Computed values

Compound  Symmetry  Theory  Result  experiment
trigonal SrZnO₂  P3₁21, No. 152  HSE06 hybrid DFT  calculated band gap 3.86 eV  SrZnO2 (Pnma): band gap = 3.95 eV (nanostructure, optical absorption edge)
orthorhombic SrNiSn₄  Cmcm, No. 63  r2SCAN meta-GGA  formation energy -0.30 eV per atom  -
T-YNbO₄  -  HSE06 hybrid DFT  calculated least direct gap 5.74 eV; density 5.53 g/cm³  density = 5.7 g/cm³ (fergusonite, tetragonal, natural mineral); YNbO4 (C2/c): band gap = 4.4 eV (transmittance)
cubic K₃CoF₆  Fm3̄m, No. 225  r2SCAN+U  net magnetic moment 0.00 μB per atom  -